CH3O3 (P21/c): calculated and measured properties

### Volume
| source | value | notes |
|---|---|---|
| lab | 8.73 Å³/atom | 100 K, diffraction |
| lab | 8.73 Å³/atom | 100 K, diffraction |
| r2SCAN+rVV10 | 8.18 Å³/atom | calculated |
| r2SCAN+D3(BJ)-ATM | 8.067 Å³/atom | calculated |
| r2SCAN+D3(BJ) | 8.002 Å³/atom | calculated |
| PET-MAD-S 1.6+D3(BJ) (machine-learned potential) | 8.037 Å³/atom | calculated |
| rVV10 | 8.247 Å³/atom | calculated |
| HSE06+D3 | 8.211 Å³/atom | calculated |

### Highest zone-center phonon (calculated without LO-TO splitting)
| source | value | notes |
|---|---|---|
| lab | 3498 cm⁻¹ | 295 K, polarized infrared reflectance |
| HSE06+D3 | 3189 cm⁻¹ | calculated |
| r2SCAN+D3(BJ) | 3190 cm⁻¹ | calculated |
| rVV10 | 3006 cm⁻¹ | calculated |
| PET-MAD-S 1.6+D3(BJ) (machine-learned potential) | 3158 cm⁻¹ | calculated |

### Formation energy
| source | value | notes |
|---|---|---|
| lab | -1426 kJ/mol for C2H6O6, or -1.056 eV/atom | formation enthalpy, 298 K, combustion calorimetry |
| r2SCAN+rVV10 | -1.087 eV/atom | calculated |
| rVV10 | -1.09 eV/atom | calculated |
| r2SCAN+D3(BJ)-ATM | -1.086 eV/atom | calculated |
| r2SCAN+D3(BJ) | -1.087 eV/atom | calculated |